Q: What does DFT (PBEsol) give for a neutral missing Ti atom (VTi) in rutile TiO2 (-1% biaxial strain in the (001) plane, 48-atom supercell)?
A: The calculated max. energy gap near EF is 1.694 eV and the calculated HOMO-LUMO gap is 0.000 eV.
As measured, undoped TiO2 (rutile, P42/mnm) has a band gap of 3.05 eV.

Q: What does B3LYP give for a F atom occupying an O lattice site (FO) (site 1 of 2) in Na1 O1 in #157 (1 out of 18)?
A: The calculated max. energy gap near EF is 2.245 eV, the calculated HOMO-LUMO gap is 2.147 eV, the cell spin magnetic moment is 1 μB and the maximum atom-resolved spin moment is 0.732 μB.

Task: estimate the DFT (PBE) result for O8 Pb1 Sn3 in #65.
Answer: calculated max. energy gap near EF 0.577 eV and calculated HOMO-LUMO gap 0.212 eV

Q: What does PBE0@PBE give for neutral antisite Ge on the Si sublattice (GeSi) (site 2 of 5) in Ge2 Si5 in #12 (42-atom host supercell)?
A: The calculated max. energy gap near EF is 1.720 eV and the calculated HOMO-LUMO gap is 1.720 eV.

Task: estimate the HSE06@PBE result for Al5 In1 N6 in #8.
Answer: calculated max. energy gap near EF 3.742 eV and calculated HOMO-LUMO gap 3.742 eV

Task: estimate the hybrid DFT (HSE06) result for ordered Sc0.6In0.4N in #12.
Answer: calculated max. energy gap near EF 2.567 eV and calculated HOMO-LUMO gap 2.567 eV

Q: What does DFT (PBEsol) give for a neutral Zn vacancy (next to 3 S and 1 Se) in HgZnSSe in P3m1 (32-atom cell)?
A: The calculated max. energy gap near EF is 0.277 eV and the calculated HOMO-LUMO gap is 0.000 eV.

Task: estimate the HSE03 result for a neutral missing Se atom (VSe) (next to 1 Ga and 2 In) in a sheet of ordered In0.5Ga0.5Se (48-atom host supercell).
Answer: calculated max. energy gap near EF 1.924 eV and calculated HOMO-LUMO gap 1.924 eV

Task: estimate the hybrid DFT (HSE06) result for a neutral P-on-As antisite (site 2 of 2) in In4GaP3As2 in Cm (30-atom cell).
Answer: calculated max. energy gap near EF 0.994 eV and calculated HOMO-LUMO gap 0.994 eV

Task: estimate the hybrid DFT (HSE06) result for a neutral missing Zn atom (VZn) in Mg2 O3 Zn1 in #71 (30-atom host supercell).
Answer: calculated max. energy gap near EF 4.095 eV, calculated HOMO-LUMO gap 0.213 eV, cell spin magnetic moment 1.996 μB and maximum atom-resolved spin moment 0.322 μB

Task: estimate the PBE0 result for As1 Bi1 O4 in #88.
Answer: calculated max. energy gap near EF 4.923 eV and calculated HOMO-LUMO gap 4.923 eV

Q: What does r2SCAN+D3(BJ) give for a N atom occupying an O lattice site (NO) (site 5 of 6) in Cd1 Mg1 O3 Zn1 in #156 (1 out of 18)?
A: The calculated max. energy gap near EF is 0.583 eV and the calculated HOMO-LUMO gap is 0.000 eV.

Task: estimate the DFT (PBE) result for InGa2AlO6 in R3.
Answer: calculated max. energy gap near EF 2.717 eV and calculated HOMO-LUMO gap 2.717 eV

Task: estimate the r2SCAN0 result for C6 Si5 Sn1 in #156.
Answer: calculated max. energy gap near EF 2.708 eV and calculated HOMO-LUMO gap 2.708 eV

Q: What does DFT (PBEsol) give for Hf substituting for Si (site 1 of 2) in GeSi5N8 in I-4 (1 in 10)?
A: The calculated max. energy gap near EF is 3.173 eV and the calculated HOMO-LUMO gap is 3.173 eV.

Task: estimate the PBE0 result for a neutral O interstitial in rock-salt CsBr in Fm-3m (32-atom cell).
Answer: calculated max. energy gap near EF 5.229 eV and calculated HOMO-LUMO gap 5.229 eV
Experimentally, undoped CsBr (Pm-3m) has a band gap of 7.3 eV.

Task: estimate the r2SCAN+D3(BJ) result for a neutral Cd vacancy in wurtzite CdTe in P63mc (36-atom cell).
Answer: calculated max. energy gap near EF 1.342 eV and calculated HOMO-LUMO gap 0.000 eV
Experiment gives CdTe (P63mc) a band gap of 1.47 eV (film, UV-Vis absorption).

Q: What does HSE06@PBE give for neutral antisite As on the Ta sublattice (AsTa) in As1 O5 Ta1 in #62 (28-atom host supercell)?
A: The calculated max. energy gap near EF is 3.156 eV and the calculated HOMO-LUMO gap is 3.156 eV.

Task: estimate the PBE0@PBE result for Li2 O3 Si1 in #36.
Answer: calculated max. energy gap near EF 7.962 eV and calculated HOMO-LUMO gap 7.962 eV

Task: estimate the GFN1-xTB (tight binding) result for a neutral missing S atom (VS) (site 2 of 5) in Mo3 S5 Se3 W1 in #8 (24-atom host supercell) (remark: doubtful: it relaxed to a cell whose proportions differ from the given one's by over 8%).
Answer: calculated max. energy gap near EF 0.519 eV and calculated HOMO-LUMO gap 0.519 eV

Task: estimate the PBE+D3(BJ) result for wurtzite AlN in P63mc.
Answer: calculated max. energy gap near EF 4.438 eV and calculated HOMO-LUMO gap 4.438 eV
When it is measured, the band gap is 6.28 eV (hexagonal, 0 K).

Q: What does DFT (LDA) give for neutral antisite Pt on the S sublattice (PtS) (next to 1 Hf and 2 Pt) in Hf1 Pt1 S2 Se2 in #6 (24-atom host supercell)?
A: The calculated max. energy gap near EF is 0.442 eV and the calculated HOMO-LUMO gap is 0.442 eV.

Q: What does HSE06@PBE give for Ag3 Bi1 In2 O6 in #12?
A: The calculated max. energy gap near EF is 2.948 eV and the calculated HOMO-LUMO gap is 2.948 eV.

Task: estimate the rVV10 result for an As atom occupying a Se lattice site (AsSe) (next to 3 Ge) in ordered Sn0.5Ge0.5Se in #31 (1 out of 16).
Answer: calculated max. energy gap near EF 0.524 eV and calculated HOMO-LUMO gap 0.000 eV

Task: estimate the DFT (r2SCAN) result for a neutral missing S atom (VS) in ordered Zn0.25Cd0.75S in #215 (32-atom host supercell).
Answer: calculated max. energy gap near EF 2.245 eV and calculated HOMO-LUMO gap 2.245 eV

Task: estimate the DFT (LDA) result for As substituting for P in TiP2O7 in Pa-3 (1 in 8).
Answer: calculated max. energy gap near EF 2.695 eV and calculated HOMO-LUMO gap 2.695 eV

Q: What does DFT (r2SCAN) give for a neutral S vacancy in a sheet of SnS2 (36-atom cell)?
A: The calculated max. energy gap near EF is 0.915 eV and the calculated HOMO-LUMO gap is 0.915 eV.

Q: What does DFT (PBEsol) give for a neutral O interstitial in MgInAlO4 in R3m (28-atom cell)?
A: The calculated max. energy gap near EF is 2.138 eV and the calculated HOMO-LUMO gap is 2.138 eV.

Q: What does DFT (PBEsol) give for cubic Li3Sb?
A: The calculated max. energy gap near EF is 0.700 eV and the calculated HOMO-LUMO gap is 0.700 eV.
Experimentally, it has a band gap of 1.25 eV (β).

Task: estimate the DFT (r2SCAN) result for a neutral missing O atom (VO) (5-fold site) in orthorhombic KNbO3 (30-atom host supercell).
Answer: calculated max. energy gap near EF 2.066 eV and calculated HOMO-LUMO gap 0.000 eV

Q: What does HSE06@PBE give for a Te atom occupying a Se lattice site (TeSe) (next to 1 Hg and 3 Mg) in ordered Hg0.5Mg0.5Se in #186 (1 out of 16)?
A: The calculated max. energy gap near EF is 1.025 eV and the calculated HOMO-LUMO gap is 1.025 eV.

Q: What does PBEsol+D3 give for Br substituting for Se in Li3PSeS3 in Cm (1 in 8)?
A: The calculated max. energy gap near EF is 0.972 eV and the calculated HOMO-LUMO gap is 0.540 eV.